According to HSE03, orthorhombic Ca$_2$RuIrSn$_4$ intermetallic (Amm2) has a DOS near E$_F$ (about ±0.4 eV) of 0.382 states/eV per atom. According to HSE06, neutral Rh on the W site (site 3 of 3) in orthorhombic W$_3$Rh$_5$ intermetallic (Amm2) (32-atom host supercell) has a DOS near E$_F$ (about ±0.4 eV) of 0.562 states/eV per atom. At the r2SCAN+rVV10 level, Rh substituting for Co in Co2CuSi2 (P4/mbm) (1 in 12) shows a DOS near E$_F$ (about ±0.4 eV) of 0.309 states/eV per atom. According to r²SCAN, a neutral Ti vacancy (14-fold site) in Ti3GeN (Cmcm) (30-atom cell) has a DOS near E$_F$ (about ±0.4 eV) of 0.529 states/eV per atom. At the SG4 level, rhombohedral Ru$_2$PtNiAl$_4$ intermetallic (R$\bar{3}$m) shows a DOS near E$_F$ (about ±0.4 eV) of 0.386 states/eV per atom. At the GGA-PBEsol level, monoclinic lanthanum nickel oxide (La$_2$Ni$_2$O$_5$) (C2/c) shows a DOS near E$_F$ (about ±0.4 eV) of 0.251 states/eV per atom, a spin polarisation near the Fermi level of -37.65 % and a maximum local spin moment of 1.012 Bohr magnetons. According to r2SCAN-L, tetragonal WPd$_6$Ga intermetallic (P4/mmm) has a DOS near E$_F$ (about ±0.4 eV) of 0.670 states/eV per atom. According to r2SCAN-L, triclinic strontium nickel gold boride (SrNi$_{10}$Au$_2$B$_6$) (P1) (distant dopant pair) has a DOS near E$_F$ (about ±0.4 eV) of 0.458 states/eV per atom. At the HSE06 level, a neutral Se-site vacancy (site 7 of 8) in triclinic titanium tin platinum selenide (TiSn$_2$PtSe$_8$) (P1) (24-atom host supercell) shows a DOS near E$_F$ (about ±0.4 eV) of 0.204 states/eV per atom. According to SG4, P on the S site in monoclinic Y$_6$CuSe$_3$S$_2$ (C2/m) (1 out of 8) has a DOS near E$_F$ (about ±0.4 eV) of 0.433 states/eV per atom. According to r2SCAN+rVV10, Cu substituting for Au (6-fold site) in Au7ZnIn2Sb2 (Fmmm) (1 in 14) has a DOS near E$_F$ (about ±0.4 eV) of 0.345 states/eV per atom. At the optB88-vdW level, Ta substituting for Mo (site 1 of 3) in Mo3VS3Te5 (P1) (1 in 6) shows a DOS near E$_F$ (about ±0.4 eV) of 0.475 states/eV per atom. According to r2SCAN+SOC, Zn substituting for Ge in Pd2Ge (I4/mmm) (1 in 8) has a DOS near E$_F$ (about ±0.4 eV) of 0.410 states/eV per atom. At the r2SCAN+SOC level, cubic Zn$_7$Al intermetallic (Fm$\bar{3}$m) shows a DOS near E$_F$ (about ±0.4 eV) of 0.294 states/eV per atom. At the r²SCAN level, MgYPd (P-62m) shows a DOS near E$_F$ (about ±0.4 eV) of 0.717 states/eV per atom. According to GGA-PBEsol, neutral Ga on the Cu site in tetragonal Pd$_6$CuGa intermetallic (P4/mmm) (32-atom host supercell) has a DOS near E$_F$ (about ±0.4 eV) of 0.887 states/eV per atom. At the r²SCAN level, Sb substituting for Cr in LaCr2Si2C (P4/mmm) (1 in 8) shows a DOS near E$_F$ (about ±0.4 eV) of 0.480 states/eV per atom, a spin polarisation near the Fermi level of 7.57 %, a net magnetic moment of the simulation cell (spin only) of 8.696 Bohr magnetons and a maximum local spin moment of 1.963 Bohr magnetons. At the LDA level, tetragonal Rh$_2$CoAl$_4$ intermetallic (P4/mmm) shows a DOS near E$_F$ (about ±0.4 eV) of 0.454 states/eV per atom. At the r²SCAN level, tetragonal CaAg$_2$Al$_2$ intermetallic (P4/nmm) shows a DOS near E$_F$ (about ±0.4 eV) of 0.466 states/eV per atom. At the r²SCAN level, trigonal Pd$_6$Ge$_2$S (P31m) shows a DOS near E$_F$ (about ±0.4 eV) of 0.387 states/eV per atom. At the vdW-DF2 level, a neutral Ag-site vacancy (site 2 of 2) in triclinic LaAu$_{10}$Ag$_2$ intermetallic (P$\bar{1}$) (26-atom host supercell) shows a DOS near E$_F$ (about ±0.4 eV) of 0.295 states/eV per atom. According to HSE06, a neutral W-site vacancy (next to 9 Al and 3 Cu) in trigonal W$_2$AgCuAl$_8$ intermetallic (P312) (36-atom host supercell) has a DOS near E$_F$ (about ±0.4 eV) of 0.366 states/eV per atom. According to LDA, V5B2C (I4/mcm) has a DOS near E$_F$ (about ±0.4 eV) of 0.518 states/eV per atom. At the r²SCAN level, C14 Laves phase NbCo$_2$ shows a DOS near E$_F$ (about ±0.4 eV) of 1.141 states/eV per atom, a spin polarisation near the Fermi level of -20.32 % and a maximum local spin moment of 1.807 Bohr magnetons. According to GGA-PBEsol, WV2O6 (P42/mnm) has a DOS near E$_F$ (about ±0.4 eV) of 0.567 states/eV per atom, a spin polarisation near the Fermi level of 44.12 % and a maximum local spin moment of 1.254 Bohr magnetons. In the lab, it shows an ordered moment of 0.9 μB (for V, neutron powder diffraction). According to SG4, Sr substituting for Sc in AlB2-type ScB2 (P6/mmm) (12.5% Sr) has a DOS near E$_F$ (about ±0.4 eV) of 0.312 states/eV per atom. According to r2SCAN+SOC, Zn on the Ga site in cubic Zr$_6$AuGa intermetallic (Pm$\bar{3}$) (1 out of 4) has a DOS near E$_F$ (about ±0.4 eV) of 0.869 states/eV per atom. At the HSE06 level, rhombohedral Yb$_2$Pd$_3$Ir intermetallic (R$\bar{3}$m) shows a DOS near E$_F$ (about ±0.4 eV) of 0.290 states/eV per atom. At the rVV10 level, a neutral S-site vacancy (next to 1 Mo and 2 Nb) in orthorhombic niobium molybdenum vanadium sulfide (Nb$_2$MoVS$_8$) (Pmm2) (24-atom host supercell) shows a DOS near E$_F$ (about ±0.4 eV) of 0.486 states/eV per atom, a spin polarisation near the Fermi level of -17.95 %, a net magnetic moment of the simulation cell (spin only) of 4.23 Bohr magnetons and a maximum local spin moment of 0.999 Bohr magnetons. According to WC, Ge on the Ga site in tetragonal CaPtPdGa$_2$ intermetallic (I$\bar{4}$m2) (1 out of 10) has a DOS near E$_F$ (about ±0.4 eV) of 0.473 states/eV per atom. At the r2SCAN+SOC level, a neutral Al-site vacancy (site 2 of 2) in hexagonal Ag$_2$Al intermetallic (P$\bar{6}$2m) (27-atom host supercell) (remark: doubtful) shows a DOS near E$_F$ (about ±0.4 eV) of 0.208 states/eV per atom. According to HISS, neutral Au on the Ca site in hexagonal calcium gold copper phosphide (Ca$_2$AuCuP$_2$) (P$\bar{6}$m2) (24-atom host supercell) (remark: doubtful: the average over energy may be far from the value at the Fermi level itself, and can even change the other way) has a DOS near E$_F$ (about ±0.4 eV) of 0.081 states/eV per atom.